Simulation summary

SnGeSe$_{4}$ (I-4, No. 82)
functional: DFT (LDA)
calculated band gap: 0.90 eV

B20 PtAl (P213), at 3 GPa
functional: DFT-PBE
calculated band gap: 0.00 eV
experiment: PtAl (cubic chiral B20 (FeSi type), P213) at ambient pressure: band gap 0 eV (metallic, no gap)

NaCl-type strontium selenide
functional: HSE06@PBE
calculated band gap: 3.08 eV
experiment: band gap 3.81 eV (NaCl type, single crystal, 2 K, indirect, X conduction band to Gamma valence band)

zinc-blende aluminum phosphide
functional: HSE06@PBE
calculated band gap: 2.31 eV
experiment: band gap 2.5 eV (sphalerite, 298 K)

lead titanate (PbTiO$_{3}$) (P4mm, No. 99), under 4 GPa pressure
functional: HSEsol
calculated band gap: 2.72 eV

bcc barium
functional: revPBE
calculated band gap: 0.00 eV
experiment: band gap 0 eV (bcc, a metal, no gap)

Nb (Im-3m), at 2 GPa
functional: LDA (VWN)
calculated band gap: 0.00 eV
experiment: Nb (Im-3m) at ambient pressure: band gap 0 eV (a metal, no gap)

lithium antimonide (Li$_{3}$Sb) (Fm-3m, No. 225), -2.25% strain applied along the [111] axis
functional: GW (G0W0@PBE)
calculated band gap: 1.35 eV
experiment: unstrained Li3Sb (β, Fm-3m): band gap 1.25 eV